Computed values

| Crystal | Space group | System | Theory | Remark | Result | observed |
|---|---|---|---|---|---|---|
| monoclinic LaAsO3 | P2_1/m | carriers: holes | HSE06 with spin-orbit coupling where it matters, at 300 K | - | density-of-states mass of the holes in HSE06 3.11 mₑ | - |
| monoclinic Li4Ni3Ti3Sb2O16 | Cm | temperature: 300, grain: 50, mass of: Sb, mass: 47.9 | Boltzmann equation in r2SCAN+U, with Sb's mass set to 47.9 | without scattering by spins | mean lattice thermal conductivity at 300 K by the Boltzmann equation in r2SCAN+U, with one element's mass changed 5.22 W/(m K); lattice thermal conductivity in its best direction at 300 K by the Boltzmann equation in r2SCAN+U, with one element's mass changed 6.11 W/(m K); lattice thermal conductivity in its worst direction at 300 K by the Boltzmann equation in r2SCAN+U, with one element's mass changed 4.24 W/(m K); ratio of the best direction's lattice thermal conductivity to the worst's at 300 K by the Boltzmann equation in r2SCAN+U, with one element's mass changed 1.44; mean lattice thermal conductivity with one isotope of each element at 300 K by the Boltzmann equation in r2SCAN+U, with one element's mass changed 5.24 W/(m K); lattice thermal conductivity along a at 300 K by the Boltzmann equation in r2SCAN+U, with one element's mass changed 4.36 W/(m K) | - |
| rhombohedral Sr6CaSn(BO3)6 | R-3 | - | r2SCANh | - | formation energy -2.98 eV per atom | - |
| orthorhombic Hf5Sn2 | Ibam | - | r2SCAN+rVV10 | - | formation energy -0.27 eV per atom | - |
| MgGeAs2 | I-42d | - | vdW-DF-cx | - | formation energy -0.25 eV per atom | - |
| orthorhombic BaLu2O4 | Pnma | - | r2SCAN | - | density 8.82 g/cm³; energy above competing phases -1 meV/atom; cohesive energy 6.73 eV/atom | - |
| orthorhombic lead tetraborate | Pmn2_1 | - | HSE06 | - | volume 8.6 Å³ per atom | volume 8.58 Å³/atom (293 K, diffraction) |
| rhombohedral Ca4CdS5 | R3m | - | Boltzmann equation in the hybrid HSE06 | - | share of the lattice thermal conductivity that is tunnelling between modes at 300 K by the Boltzmann equation in HSE06 2.96 %; ratio of the best direction's lattice thermal conductivity to the worst's at 300 K by the Boltzmann equation in HSE06 2.78; lattice thermal conductivity in its worst direction at 300 K by the Boltzmann equation in HSE06 2.81 W/(m K); mean width of the phonons, as a share of their frequency, at 300 K by the Boltzmann equation in HSE06 1.66 %; mean lattice thermal conductivity at 300 K by the Boltzmann equation in HSE06 6.16 W/(m K); mean lattice thermal conductivity in HSE06 at 300 K in grains of 20 nm 3.1 W/(m K) | - |
| orthorhombic MgCu2Ga3 | Immm | - | r2SCAN | - | shear modulus 36 GPa; Young's modulus 96 GPa | - |
| beta-silver gallium oxide | - | temperature: 300, bands: hse06, carriers: holes, doping: 19 | phonons at Γ and the response to a field (r2SCAN) | - | static permittivity, as AMSET was given it 10.4; polar phonon's effective energy 42 meV | - |
| ZrCoH3 | Cmcm | - | r2SCAN | - | largest atomic moment 1.17 μB; magnetisation 0.00 T; size of the spin polarisation at Fermi level 0.00 %; lead of parallel spins over the best other order -58 meV per magnetic atom | - |
| monoclinic HgZn2Te3 | Cc | - | r2SCAN | - | lattice thermal conductivity in its best direction at 300 K by the Boltzmann equation in r2SCAN 1.89 W/(m K); rise in the lattice thermal conductivity in r2SCAN at 300 K with one isotope of each element 0.8 % | - |
| trigonal barium zincate | P3_121 | - | a model fitted to full electron-phonon transport (PBEsol, on bands fitted to HSE06's, with spin-orbit coupling) | - | best power factor with holes, as a mean over directions, by a model fitted to full matrix elements 2.9 μW/(cm K²) | - |
| orthorhombic CrVO4 | Cmcm | - | r2SCAN | - | free path beyond which half of the heat is carried at 300 K by the Boltzmann equation in r2SCAN 74.2 nm; share of the heat-carrying phonons' scattering that is by four-phonon collisions at 300 K by the Boltzmann equation in r2SCAN 3.0 % | - |
| monoclinic Ag2Ga2TeS3 | C2 | temperature: 600, bands: hse06, carriers: holes, doping: 19 | AMSET without the carriers' screening of phonons (r2SCAN's bands fitted to HSE06's, without spin-orbit coupling) | - | Seebeck coefficient with 10¹⁹ holes per cm³ at 600 K by AMSET 476 μV/K; peak power factor with holes at 600 K by AMSET 5.9 μW/(cm K²); peak power factor with holes at 600 K by AMSET along the best axis 7.3 μW/(cm K²); ratio of the best axis's peak power factor with holes at 600 K by AMSET to the worst axis's at that doping 1.3; peak figure of merit with holes at 600 K for an assumed lattice 0.29 | - |
| orthorhombic CaW2B6 | Immm | - | PBEsol | - | volume 10.3 Å³ per atom | - |
| orthorhombic YGeH | Cmcm | - | r2SCAN | - | bulk modulus 84 GPa | - |
| orthorhombic bromine nitrate | P2_12_12_1 | - | r2SCAN+D4 | - | highest vibration at Γ, without the longitudinal shift 1607 cm⁻¹; share of the strongest Raman line in the spectrum's area 32 % | - |
| cubic MgTi3N4 | Pm-3m | - | r2SCAN, quasi-harmonic to first order | - | mean linear thermal expansion at 300 K by r2SCAN 8.2 10⁻⁶/K; mean linear thermal expansion from 300 to 1000 K by r2SCAN 10.0 10⁻⁶/K; mean Grüneisen parameter at 300 K by r2SCAN 2.01; thermal pressure coefficient at 300 K by r2SCAN 6.41 MPa/K | - |
| trigonal ZnAlPS | P3m1 | - | r2SCAN | - | magnetic moment 0.00 μB per atom | - |
| Aurivillius-phase barium bismuth tantalate | I4/mmm | - | r2SCAN+rVV10 | - | computed band gap 2.63 eV | - |
| tetragonal MgHgSi2P4 | I-4 | - | r2SCAN+rVV10 | - | formation energy -0.32 eV per atom | - |
| tetragonal HfTe4 | P4/mcc | - | r2SCAN+rVV10 | - | formation energy -0.58 eV per atom | - |
| Hf2Ge | I4/mcm | - | r2SCAN | - | spin polarisation of the current, negative for the minority spin 0.00 %; lowest plasma frequency of any direction 2.88 eV; highest plasma frequency of any direction 5.12 eV; resistivity times mean free path 19.3 10⁻¹⁶ Ω m²; resistivity times mean free path, along the best axis 11.1 10⁻¹⁶ Ω m²; resistivity times mean free path, along the worst axis 30.5 10⁻¹⁶ Ω m² | - |